First-principles data

Formula, Space group, System, Functional, Volume [Å³/atom], experiment
Li2CaGeO4, I-42m, "(001) biaxial strain, ε = -0.5%", DFT-PBE, 11.3, unstrained Li2CaGeO4 (I-42m): volume = 10.89 Å³/atom (diffraction)
fcc Ir, -, -, DFT-PBE, 14.5, volume = 14.15 Å³/atom (diffraction)
PdAgAl4, P4/mmm, -, PET-OMat-S (machine-learned potential), 18.5, -
Sn4AsF4Cl, Cm, -, rev-vdW-DF2, 21.2, -
rock-salt YP, Fm-3m, -, DFT-r2SCAN, 22.9, volume = 22.57 Å³/atom (diffraction)
KBaZrNbO6, F-43m, "(001) biaxial strain, ε = -0.8%", DFT-PBEsol, 13.5, -
delta-TiN, -, +0.5% axial strain in the [001] direction, PET-OMat-S (machine-learned potential), 9.6, unstrained TiN (Fm-3m): volume = 9.49 Å³/atom (diffraction)
Ga2AlP3, P3m1, "(0001) biaxial strain, ε = -1.2%", DFT-PBEsol, 19.9, -
La2CrO6, I-42m, -, MACE-MPA-0 (machine-learned potential), 16.2, La2CrO6 (C2/c): volume = 14.26 Å³/atom (diffraction)
Bi2Sb2S3Se3, R3m, P = 2 GPa, optB88-vdW, 26.4, -
YNbO4, P-4m2, -, SevenNet-0 (machine-learned potential), 11.7, YNbO4 (C2/c): volume = 12.36 Å³/atom (diffraction)
Ag, Fm-3m, P = 6 GPa, SCC-DFTB (tight binding), 18.3, Ag (Fm-3m) at ambient pressure: volume = 17.06 Å³/atom (diffraction)
AuMn2TiO4, Pmmm, -, DFT (LDA), 11.1, -
AlB3Sb4, P-6m2, -, PBE+D3(BJ), 22.1, -
CdHgSe2, P-4m2, "(001) biaxial strain, ε = +0.5%", Stillinger-Weber (force field), 28.1, -
LiNbO3-type NiTiO3, -, -, SevenNet-l3i5 (machine-learned potential), 10.4, NiTiO3 (R-3): volume = 10.08 Å³/atom (diffraction)
Sc2InHf2N5, R-3m, -, SevenNet-l3i5 (machine-learned potential), 12.8, -
Ga3AlSb4, P3m1, -, PBE+D3(BJ), 28.9, -
CrMo3O12, Pm, -, rev-vdW-DF2, 12.5, -
In2AlGaP3As, Pmm2, at 3 GPa, DFT-r2SCAN, 22.7, -
CsBa2PCl2, P-6m2, -, LAK, 37.8, -
Co2ZrSi2, I4/mmm, -1.5% uniaxial strain along [001], PET-OMAD-S (machine-learned potential), 13.1, -
MgZnO2, Cmmm, "(001) biaxial strain, ε = -1.6%", PET-OMAD-S (machine-learned potential), 12.2, -
Tl2SeBr6, Fm-3m, -, DFT-r2SCAN, 31.6, -